DFT results

| crystal | space group | system | functional | remark | V/N [Å³ per atom] | experimental value |
|---|---|---|---|---|---|---|
| In4PSb3 | Amm2 | - | DFT (r2SCAN) | - | 32.7 | - |
| Al4AsSb3 | No. 121 | - | PBEsol+D3 | - | 27.5 | - |
| ScV2N | Cmmm | - | hybrid DFT (HSE06) | - | 12.9 | - |
| titanium zirconium tin sulfide TiZrSnS6 | No. 8 | (001) in-plane biaxial strain of +1.6% | r²SCAN+D3(BJ) | - | 22.4 | - |
| GeSi3 | R-3 | +0.5% biaxial strain in the (0001) plane | GFN1-xTB (tight binding) | - | 20.9 | - |
| ZrTaAlC | P-3m1 | - | revTPSS | - | 15.6 | - |
| CsCl-type TiCo | - | - | DFT (r2SCAN) | - | 13.3 | - |
| magnesium zirconium oxide Mg2ZrO4 | No. 12 | - | TM | - | 12.9 | - |
| Ti-Nb-Cu-Al compound TiNbCuAl3 | No. 160 | - | PET-OMAD-S (machine-learned potential) | - | 14.8 | - |
| Ti3VC2Ga2 | No. 156 | - | DFT (r2SCAN) | - | 13.1 | - |
| La-Ag compound La5Ag | No. 123 | (110) in-plane biaxial strain of +3% | hybrid DFT (HSE06) | - | 36.2 | - |
| Cs2LiSbBr6 | No. 225 | - | DFT (LDA) | - | 31.0 | - |
| Ti-Nb-Sn compound Ti2NbSn | No. 225 | - | DFT (LDA) | - | 16.8 | - |
| CuS | P63mc | +1.2% biaxial strain in the (0001) plane | DFT-PBEsol | - | 17.0 | unstrained CuS (P63/mmc): volume 16.82 Å³/atom (55 K, diffraction) |
| Pt-Pd-Al compound PtPd2Al | No. 140 | - | DFT-PBEsol | - | 14.3 | - |
| cesium platinum hydride Cs2PtH6 | No. 225 | - | DFT-PBEsol | - | 19.3 | - |
| barium silver gallium germanide BaAgGaGe2 | No. 119 | - | PET-MAD-S 1.6 (machine-learned potential) | - | 22.8 | - |
| RaMg2S2O | Immm | - | DFT-PBEsol | - | 20.5 | - |
| molybdenum titanium silicide Mo2TiSi3 | No. 38 | - | DFT (r2SCAN) | - | 14.2 | - |
| Au-In compound Au2In | No. 227 | - | optB88-vdW | - | 21.3 | - |
| Bi2OS2 | No. 129 | - | rVV10 | - | 22.8 | - |
| ScLiSSe | No. 160 | - | DFT (r2SCAN) | - | 21.3 | - |
| Al3In3SbAs5 | No. 8 | - | hybrid DFT (HSE06) | - | 27.1 | - |
| Ba-Cd-Au-Ga compound BaCdAu2Ga | No. 119 | - | PET-OMat-S (machine-learned potential) | - | 25.6 | - |
| BaCu2SiSe2Te2 | No. 5 | - | DFT-PBEsol | - | 26.3 | - |
| RbIBrCl | No. 160 | - | r²SCAN+D3(BJ)-ATM | - | 35.0 | - |
| Ba2NF | No. 166 | at p = 6 GPa | DFT (LDA) | - | 19.9 | - |
| La-Au-Ga compound LaAuGa6 | No. 123 | (100) in-plane biaxial strain of +2% | r²SCAN-L | - | 20.3 | - |
| magnesium silver tin selenide MgAg2SnSe4 | No. 111 | under uniaxial strain of -3% in the [001] direction | PET-MAD-S 1.6 (machine-learned potential) | - | 27.2 | - |
| K2NaInI4 | P2/m | +0.75% uniaxial strain along [010] | r²SCAN+rVV10 | - | 40.3 | - |
| Mn-Pd-Pt-Ni compound Mn3PdPt2Ni6 | No. 12 | - | hybrid DFT (HSE06) | doubtful: the cell isn't fully relaxed | 13.5 | - |
| lead titanium oxide Pb2Ti3O8 | No. 12 | - | DFT (LDA) | - | 13.1 | - |